Calculated properties

When half-Heusler ScNiSb(1 1 0) (film 6.4 angstroms in thickness) is calculated with HSE06 (remark: doubtful: the run may have ended in a false, metastable or unconverged electronic or spin state), the theoretical band gap is 0.26 eV. When bulk ScNiSb (F-43m) is measured, the band gap is 0.38 eV (Arrhenius fit of resistivity).
When MgY2GeO6 in R-3 is calculated with HSE06, the lattice constant a is 5.419 Å, the lattice constant c is 12.90 Å, the density is 5.629 g/cm³, the mean distance to the nearest neighbour is 1.966 Å and the shortest distance between two atoms is 1.882 Å.
We ran PBEsol on As1 Bi2 Te1(10-10) in R-3m, No. 166 (film 5.2 angstroms in thickness) and found that its work function is 3.93 eV.
When the (110) surface of ScAuCuGa in F-43m (8.9 Å film) is calculated with r²SCAN+SOC (remark: doubtful: it includes the strain energy of another functional's geometry), the surface energy is 1.22 J/m².